First-principles data

Task: estimate the rVV10 result for TaNbGe in P3m1.
Answer: DOS within ~0.2 eV of E_F 0.554 states/eV per atom and ⟨v_F⟩ 3.823 10⁵ m/s

Task: estimate the r2SCAN result for K2PdBr4 in P4/mmm, no. 123.
Answer: volume per atom 34 A^3/atom
Experiment gives it a volume of 33.79 Å³/atom (diffraction).

Task: estimate the PET-OMAD-S (machine-learned potential) result for B2 RhIn (remark: without LO-TO splitting).
Answer: top zone-centre optical mode 176 cm⁻¹

Q: What does GW (G0W0@PBE) give for ScGaAl2N4 in P4mm, no. 99?
A: The computed lowest direct band-gap energy E_dir is 1.912 eV.

Q: What does PBE give for delafossite ScCuO2 in R-3m, no. 166?
A: The volume per atom is 13 A^3/atom.
Experiment gives it a volume of 12.75 Å³/atom (diffraction).

Task: estimate the PET-OMat-S (machine-learned potential) result for BaZn in Pm-3m.
Answer: ΔH_f -0.2 eV per atom

Q: What does PBEsol give for BGa2AlN4 in P-42m, no. 111?
A: The long-wavelength index of refraction (isotropic average) is 2.345 and the linear birefringence (e-ray index minus o-ray index) is 0.030.

Q: What does PBEsol give for Mg2SiO4 in Fd-3m (+0.8% biaxial strain in the (001) plane)?
A: The computed band gap is 4.8 eV.
When unstrained Mg2SiO4 (forsterite, Pnma) is measured, the band gap is 8.7 eV (300 K, normal-incidence specular reflectance).

Q: What does MACE-MPA-0 (machine-learned potential) give for HfSiC2 in R3m, no. 160 (biaxially strained by +2.4% in the (0001) plane)?
A: The E(ε) − E(0) is 10.23 meV per atom and the direction-averaged in-plane stress σ_ip (positive for tension) is 4.758 GPa.

Task: estimate the PBEsol result for AlIrAgCu in P3m1, no. 156.
Answer: computed band gap 0.0 eV

Q: What does PBEsol give for ScAg2Mg in Fm-3m, no. 225?
A: The DOS within ~0.2 eV of E_F is 0.678 states/eV per atom, the ⟨v_F⟩ is 5.160 10⁵ m/s, the modulus of rigidity (Hill average) is 31.73 GPa, the E_Hill is 84.47 GPa, the elastic tensor component C11 is 105.3 GPa and the elastic tensor component C12 is 72.35 GPa.

Task: estimate the PBE result for B1 YSe.
Answer: volume per atom 24 A^3/atom
As measured, YSe (Fm-3m) has a volume of 23.19 Å³/atom (diffraction).

Task: estimate the Tersoff (force field) result for 2H-Si (under an applied pressure of 8 GPa).
Answer: volume per atom 19 A^3/atom
In experiments on Si (Fd-3m) at ambient pressure, the volume is 20.02 Å³/atom (diffraction).

Q: What does PBEsol give for L12 CuAu3?
A: The incompressibility is 175 GPa.

Q: What does PBEsol+D3 give for rock-salt CaS ([001] axis strained by +2%, remaining dimensions unchanged)?
A: The computed band gap is 2.3 eV.
When unstrained CaS (Fm-3m) is measured, the band gap is 4.4 eV (indirect).

Q: What does LDA give for hexagonal GaN (uniaxially strained by -3% along [0001])?
A: The E(ε) − E(0) is 11.35 meV per atom and the uniaxial stress (tension positive) is -10.68 GPa.